Simulation summary

Q: What does DFT-PBEsol give for the (110) surface of zinc-blende CdSe [F-43m] (4.3 Å film)?
A: The surface energy σ is 0.29 J m⁻².

Q: What does DFT-PBEsol give for the (110) antifluorite Rb2O surface (14.2-Å-thick slab)?
A: The valence band maximum below the vacuum level is 2.21 eV.

Task: estimate the hybrid DFT (HSE06) result for mazorite (Ba3P2O8).
Answer: a 5.623 Å and c-axis lattice parameter 21.08 Å
In the lab, it shows a = 5.602, c = 20.988 Å (300 K, diffraction).

Task: estimate the GFN1-xTB (tight binding) result for a neutral missing Ti atom (v_Ti) (site 4 of 4) in triclinic Ti3Se5 [P-1, #2] (supercell of 32 atoms).
Answer: mean density of states in a window of roughly ±0.4 eV centred on EF 2.155 states/eV per atom

Q: What does r2SCAN+D3(BJ) give for VSnPtS6 [Cm]?
A: The magnetic moment is 0.12 Bohr magnetons per atom.

Task: estimate the DFT-PBEsol result for the (110) cubic Fe2NiGa surface [F-43m, #216] (6.0-Å-thick slab).
Answer: mean density of states in a window of roughly ±0.2 eV centred on EF 0.845 states/eV per atom and largest local magnetic moment (spin contribution) 2.742 μ_B

Task: estimate the DFT (r2SCAN) result for orthorhombic YWN3 [Ama2, #40].
Answer: V/N 14.8 Å³/atom

Q: What does OFR2 give for a Cd atom occupying a Pd lattice site (Cd_Pd) in cubic Rh7Pd [Fm-3m, #225] (sublattice concentration 1/4)?
A: The mean density of states in a window of roughly ±0.4 eV centred on EF is 1.507 states/eV per atom.

Q: What does DFT (LDA) give for a neutral Ca-on-Ga antisite in CaV2Ga4 [I4/mmm] (28-atom cell)?
A: The mean density of states in a window of roughly ±0.4 eV centred on EF is 0.778 states/eV per atom.

Task: estimate the DFT (r2SCAN) result for trigonal CsMnVCl6 [P312, #149] (remark: doubtful: the run may have ended in a false, metastable or unconverged electronic or spin state).
Answer: mean density of states in a window of roughly ±0.2 eV centred on EF 0.628 states/eV per atom and spin polarization near EF 100 %

Q: What does SCAN give for orthorhombic FrHPo [Amm2, #38] (remark: doubtful: it includes the strain energy of another functional's geometry)?
A: The E_form is -0.51 eV atom⁻¹.

Task: estimate the optPBE-vdW result for trigonal BaZn2Bi2 [P-3m1, #164] (remark: doubtful: it includes the strain energy of another functional's geometry).
Answer: E_form -0.39 eV atom⁻¹

Task: estimate the N12 result for triclinic PtCu2Ni4 [P-1, #2].
Answer: magnetic moment 0.25 Bohr magnetons per atom

Q: What does WC give for Al-site Bi in B2 AlRh [Pm-3m] (site fraction 1/16)?
A: The mean density of states in a window of roughly ±0.4 eV centred on EF is 0.492 states/eV per atom.

Q: What does MS-B86bl give for orthorhombic FePd3Cu [Cmcm, #63]?
A: The calculated Eg is 0.00 eV.

Task: estimate the HSE06+D3(BJ) result for β-V2O5 [P21/m].
Answer: calculated width of the largest electronic gap close to EF 2.799 eV and calculated energy separation between the highest filled and lowest empty states 2.799 eV
When V2O5 (Pmmn) is measured, the band gap is 2.2 eV.